Calculations on thortveitite-type Cd2As2O7 (C2/m) with PBEsol yield a mean electronic relative permittivity of 3.873 and a long-wavelength refractive index (mean over directions) of 1.968.
Calculations on HfNF (F-43m) with PBE yield a mean electronic relative permittivity of 5.890, a long-wavelength refractive index (mean over directions) of 2.427 and a birefringence (extraordinary less ordinary index) of 0.000.
With PBEsol, we obtain for Zn2HgCdS4 (P3m1) (remark: doubtful) a mean electronic relative permittivity of 7.333 and a long-wavelength refractive index (mean over directions) of 2.708.
In the lab, CsBr (Pm-3m) shows an electronic permittivity of 2.78 (CsCl structure, 290 K) and a refractive index of 1.6971 (at 589 nm, 297 K). Calculations on CsCl-type caesium bromide with PBE yield a mean electronic relative permittivity of 2.926, a long-wavelength refractive index (mean over directions) of 1.711 and a birefringence (extraordinary less ordinary index) of 0.000.
When KTaO3 (Pm-3m) is measured, the electronic permittivity is 4.592 and the refractive index is 2.2256 (single crystal, at 633 nm, refractive index at 1539 nm). With r2SCAN, we obtain for KTaO3 (Pm-3m) a mean electronic relative permittivity of 4.913, a long-wavelength refractive index (mean over directions) of 2.216 and a birefringence (extraordinary less ordinary index) of 0.000.
Calculations on TiSiO4 (P-6m2) with PBE yield a mean electronic relative permittivity of 2.594, a long-wavelength refractive index (mean over directions) of 1.611 and a birefringence (extraordinary less ordinary index) of 0.002.
With PBE, we obtain for TiSnSi2O8 (Pmmm) (at the lattice parameters of SnGeSi2O8) a mean electronic relative permittivity of 4.771.
Experimentally, unstrained AlSb (cubic, F-43m) has an electronic permittivity of 10. Experimentally, unstrained AlSb (zincblende, F-43m) has a refractive index of 3.4 (300 K). With PBEsol, we obtain for AlSb (F-43m) (+3% biaxial strain in the (111) plane) (remark: doubtful) a mean electronic relative permittivity of 12.75 and a long-wavelength refractive index (mean over directions) of 3.571.
Experiment gives unstrained SnS2 (P-3m1) an electronic permittivity of 5.7 (along c, infrared reflectivity). With PBE+D3, we obtain for tin(IV) sulfide (Fd-3m) (ε_biax = +1% in the (001) plane) (remark: doubtful) a mean electronic relative permittivity of 6.841.
With PBEsol, we obtain for sodium niobium oxide (Amm2) a mean electronic relative permittivity of 5.351.
When InGaZnO4 (phase not stated) is measured, the electronic permittivity is 3.6. Calculations on indium gallium zinc oxide (R3m) with PBE (remark: doubtful) yield a mean electronic relative permittivity of 4.668 and a long-wavelength refractive index (mean over directions) of 2.161.
Measurements on SnO2 (P42/mnm) find a refractive index of 2 (at 589 nm). Measurements on SnO2 (rutile, P42/mnm) find an electronic permittivity of 4 (directional average). Calculations on stannic oxide (P4_2/nmc) with PBEsol (remark: doubtful) yield a mean electronic relative permittivity of 5.679 and a long-wavelength refractive index (mean over directions) of 2.383.
When CaI2 (P-3m1) is measured, the refractive index is 1.8 (at 410 nm). Calculations on calcium diiodide (Pnnm) with PBEsol yield a mean electronic relative permittivity of 3.988 and a long-wavelength refractive index (mean over directions) of 1.997.
With PBE+D3(BJ), we obtain for ordered Hf0.5Zr0.5S2 (P2/m) (remark: doubtful) a mean electronic relative permittivity of 9.626 and a long-wavelength refractive index (mean over directions) of 3.103.
In experiments on unstrained CsCl (Pm-3m), the electronic permittivity is 2.63 (290 K). In experiments on unstrained CsCl (cubic, Pm-3m), the refractive index is 1.606 (single crystal, at 10000 nm, 298 K). With PBE, we obtain for B2 caesium chloride (ε_biax = +0.75% in the (001) plane) a mean electronic relative permittivity of 2.724, a long-wavelength refractive index (mean over directions) of 1.650 and a birefringence (extraordinary less ordinary index) of -0.002.
Calculations on Ba2ScTaO6 (P4/mmm) (-3.6% biaxial strain in the (001) plane) with PBE (remark: doubtful) yield a mean electronic relative permittivity of 5.056 and a long-wavelength refractive index (mean over directions) of 2.249.
Calculations on TiGeO4 (Cmmm) (at the lattice parameters of HfGeO4) with PBEsol (remark: doubtful) yield a mean electronic relative permittivity of 6.552 and a long-wavelength refractive index (mean over directions) of 2.560.
Calculations on HgCdBr2I2 (P-4m2) (ε_biax = +3% in the (001) plane) with PBE+D3(BJ) (remark: doubtful) yield a mean electronic relative permittivity of 5.144.
Calculations on Ba3BPO3 (P6_3/mmc) (+2% biaxial strain in (0001), no Poisson relaxation) with LDA yield a mean electronic relative permittivity of 5.288 and a long-wavelength refractive index (mean over directions) of 2.300.
With PBE, we obtain for ordered Sn0.5Ge0.5O2 (Cmmm) (uniaxially strained by +1.5% along [010]) (remark: doubtful) a mean electronic relative permittivity of 4.936.
Calculations on tetragonal CsAuCl3 perovskite (I4/mmm) (+1.6% uniaxial strain along [001]) with PBEsol (remark: doubtful) yield a mean electronic relative permittivity of 12.17 and a long-wavelength refractive index (mean over directions) of 3.488.
Calculations on ordered W0.5Mo0.5Te2 (P-6m2) with PBE+D3(BJ) (remark: doubtful) yield a mean electronic relative permittivity of 17.45 and a long-wavelength refractive index (mean over directions) of 4.178.
With PBE, we obtain for Tl3Br2I (P-6m2) a mean electronic relative permittivity of 5.426 and a long-wavelength refractive index (mean over directions) of 2.329.
When Ga0.5Al0.5N (alloy, P63mc) is measured, the electronic permittivity is 4.4 (film, in the basal plane, infrared ellipsometry). With r2SCAN, we obtain for ordered Ga0.5Al0.5N (P3m1) (ε_biax = -3% in the (0001) plane) a mean electronic relative permittivity of 4.692, a long-wavelength refractive index (mean over directions) of 2.166 and a birefringence (extraordinary less ordinary index) of 0.069.
When unstrained ZnTe (sphalerite, F-43m) is measured, the electronic permittivity is 7.28. Calculations on zinc telluride (F-43m) (ε_biax = +0.5% in the (110) plane) with PBEsol (remark: doubtful) yield a mean electronic relative permittivity of 9.094.
With PBEsol, we obtain for ordered Al0.25In0.75P (P-43m) (uniaxially strained by +1% along [110]) (remark: doubtful) a mean electronic relative permittivity of 10.35 and a long-wavelength refractive index (mean over directions) of 3.217.
Measurements on unstrained ZnSe (zincblende, F-43m) find an electronic permittivity of 6.1. With PBEsol, we obtain for zinc(II) selenide (F-43m) (at the lattice parameters of ZnS) a mean electronic relative permittivity of 7.220.
With r2SCAN, we obtain for ordered Ga0.5Al0.5P (Pmc2_1) a mean electronic relative permittivity of 8.279 and a long-wavelength refractive index (mean over directions) of 2.877.
With r2SCAN, we obtain for Zr3Si3N8 (P-6) (at the lattice parameters of Ge3Si3N8) a mean electronic relative permittivity of 6.186 and a long-wavelength refractive index (mean over directions) of 2.487.
When unstrained GeO2 (P42/mnm) is measured, the electronic permittivity is 4.4 (along c). When unstrained GeO2 (crystalline, 6-coordinated Ge, P42/mnm) is measured, the refractive index is 2.016 (at 589 nm, mean over crystal directions if anisotropic). Calculations on tetragonal germanium oxide (uniaxially strained by -3.6% along [001]) with PBE yield a mean electronic relative permittivity of 4.208 and a long-wavelength refractive index (mean over directions) of 2.051.
Experiment gives unstrained PbTe (Fm-3m) an electronic permittivity of 32.8 (low temperature). Experiment gives unstrained PbTe (rock-salt, Fm-3m) a refractive index of 5.65 (near infrared). Calculations on rock-salt lead(II) telluride (ε_biax = -0.5% in the (001) plane) with PBEsol (remark: doubtful) yield a mean electronic relative permittivity of 30.89 and a long-wavelength refractive index (mean over directions) of 5.558.
Calculations on ordered Cd0.25Zn0.75Se (P-43m) (at the lattice parameters of CdZn3S4) with PBEsol yield a mean electronic relative permittivity of 7.342, a long-wavelength refractive index (mean over directions) of 2.710 and a birefringence (extraordinary less ordinary index) of 0.000.